Computed values

Formula	Space group	observed	Theory	Mean atomic volume [Å3/atom]
Ca2Mo2NO5	P4/mmm	-	DFT-r2SCAN	12
Al5Sb4As	R-3m	-	PET-OMAD-S (machine-learned potential)	22
Hf2N2Se	P-3m1	-	optB86b-vdW	15
CsPbBr3	P4/mbm	CsPbBr3 (Pnma): volume = 39.66 Å³/atom (293 K, diffraction)	DFT-HSE06	41